CaRu2BSnSi [P4mm] was studied in LDA, where its volume equals 15.9 Å³ per atom. Ni4Cu3 [I4/mmm] was studied in EAM (force field), where its volume equals 11.4 Å³ per atom. Within PBEsol, FePt2Ni2 [R3m] is found to have a volume of 12.8 Å³ per atom. Within HSE06, wurtzite BAs [P63mc] is found to have a volume of 13.6 Å³ per atom. Measurements on BAs (F-43m) find a volume of 13.63 Å³/atom (diffraction). GdTlTe2 [R-3m] was studied in r2SCAN, where its volume equals 35.5 Å³ per atom. Ru5Ni [R32] was studied in r2SCAN, where its volume equals 13.0 Å³ per atom. Within r2SCAN, Y5Sc4Rh4 [I4/m] is found to have a volume of 22.8 Å³ per atom. Within PBEsol, ordered Ga0.2Al0.8N [I-4] is found to have a volume of 10.7 Å³ per atom. SrBe2P2 [I4/mmm] was studied in PBEsol, where its volume equals 16.3 Å³ per atom. Within PBEsol, CaNi3Ag2 [Cmmm] is found to have a volume of 15.6 Å³ per atom. Within PET-OMat-S (machine-learned potential), V2MoB4 [Immm] is found to have a volume of 9.0 Å³ per atom. Within r2SCAN, Ba5TaNb3O15 [P3m1] is found to have a volume of 14.4 Å³ per atom. Ni4AgPdSn8 [C2/m] was studied in HISS, where its volume equals 19.0 Å³ per atom. MnIr3Al2 [P-3m1] was studied in MACE-MPA-0 (machine-learned potential), where its volume equals 13.8 Å³ per atom. Within HSE06+D3, InGaSe2 [C2/m] is found to have a volume of 27.7 Å³ per atom. Within r2SCAN+D3(BJ), Ta4WSe10 [Cm] is found to have a volume of 21.7 Å³ per atom. Ir3CuAl3 [Cm] was studied in r2SCAN, where its volume equals 14.0 Å³ per atom. Li2TlAsSe2S2 [Fmm2] was studied in SCAN0, where its volume equals 23.8 Å³ per atom. Y2Hf2Ir3 [R-3m] was studied in MACE-MPA-0 (machine-learned potential), where its volume equals 21.2 Å³ per atom. Ti2Ta2CoRu3Al8 [Fmm2] was studied in PET-OMat-S (machine-learned potential), where its volume equals 15.6 Å³ per atom. Within SevenNet-l3i5 (machine-learned potential), BaMgAu2Zn [C2] is found to have a volume of 25.2 Å³ per atom. Within PBEsol, Ni2PtAuBi6 [Pm] is found to have a volume of 23.4 Å³ per atom. RbO4Br [Pnma] was studied in HSE06, where its volume equals 19.2 Å³ per atom. ZnWS4 [C2/c] was studied in rev-vdW-DF2, where its volume equals 21.8 Å³ per atom. Ag2InSe2S [Cc] was studied in r2SCAN, where its volume equals 26.1 Å³ per atom. Co3Ni [Pmmn] was studied in r2SCAN+rVV10, where its volume equals 10.5 Å³ per atom. MnCo5 [P4/mmm] was studied in PET-OMat-S (machine-learned potential), where its volume equals 10.8 Å³ per atom. Cu5Al4 [I4/mmm] was studied in r2SCAN+rVV10, where its volume equals 12.8 Å³ per atom. Within PBEsol, arsenopyrite-type RhP2 is found to have a volume of 14.8 Å³ per atom. Within r2SCAN, Mo2Co2IrSi4 [Cm] is found to have a volume of 14.4 Å³ per atom. Mo8Ru [I4/mmm] was studied in PBEsol, where its volume equals 15.2 Å³ per atom. Within r2SCAN, La2Pt6Zn [P-3m1] is found to have a volume of 19.0 Å³ per atom.